Calculated properties

ferroelectric LiNbO3 (space group R3c), neutral O interstitial, 40-atom cell by GGA-PBE → largest shift of a host atom 0.718 Å
hexagonal molybdenum monophosphide (112̄0), 9.6 Å film by LDA → density of states within about 0.2 eV of the Fermi level 0.901 states/eV per atom
rock-salt tin monophosphide, bismuth replacing tin, 1 in 16 by GGA-PBEsol (remark: doubtful) → substitution energy 0.36 eV
monoclinic antimony(III) bromide (space group No. 12) by optB88-vdW → volume 34.1 Å³ per atom [observed: SbBr3 (P212121): volume 34.39 Å³/atom (diffraction)]
rhombohedral Al₂CTe (space group No. 160) by r²SCAN+SOC → computed band gap 0.00 eV
tetragonal Ba₃In₂O₆ (101) (space group No. 139), 8.2 Å film by SevenNet-0+D3(BJ) (machine-learned potential) → surface energy 0.82 J/m²
beta-NbNO (001), 7.7 Å film by LDA (remark: doubtful: it includes the strain energy of another functional's geometry) → surface energy 2.09 J/m²
MoSeS (space group P-3m1) by PBE+D3(BJ) → computed smallest direct gap 1.587 eV
CuPt-ordered InP₀.₅As₀.₅ (112̄0) (space group No. 160), 8.5 Å film by GGA-PBE → electron affinity 3.96 eV
trigonal SrPbHf₂Si₆O₁₈ (space group No. 149) by SevenNet-0 (machine-learned potential) → shear modulus (Hill average) 46.56 GPa, Young's modulus (Hill average) 120.8 GPa, highest zone-centre vibration of the computed cell 1049 cm⁻¹, energy of mixing from PbHfSi3O9 and SrHfSi3O9 in the P-6c2 structure -0.195 meV/atom, Poisson's ratio (Hill average) 0.297, longitudinal speed of sound in a polycrystal 5.864 km/s
monoclinic ordered Hf₀.₅Ti₀.₅Si₄C₅ (space group No. 8) by GFN1-xTB (tight binding) → bulk modulus 180 GPa
tetragonal KMnP (100) (space group No. 129), 3.8 Å film by GGA-PBE (remark: not the ground state) → mean distance to the nearest neighbour 2.549 Å, distance between the film's outermost nuclei 2.917 Å, shortest distance between two atoms 2.235 Å